DFT results

Task: estimate the r2SCAN+D4 result for Cs₂Cd₃Te₄ (space group #72).
Answer: mean atomic volume 38.6 Å³/atom
Measurements on it find a volume of 37.08 Å³/atom (diffraction).

Q: What does LDA give for wurtzite AlN (space group P63mc)?
A: The mean atomic volume is 10.2 Å³/atom.
Experiment gives AlN (P63mc) a volume of 10.43 Å³/atom (diffraction).

Task: estimate the PBE+U result for berthierite (FeSb₂S₄).
Answer: mean atomic volume 23.1 Å³/atom
Experiment gives it a volume of 21.77 Å³/atom (diffraction).

Task: estimate the revTPSS result for CsYZnSe₃ (space group #63).
Answer: mean atomic volume 30.4 Å³/atom
In the lab, CsYZnSe3 (Cmcm) shows a volume of 29.82 Å³/atom (153 K, diffraction).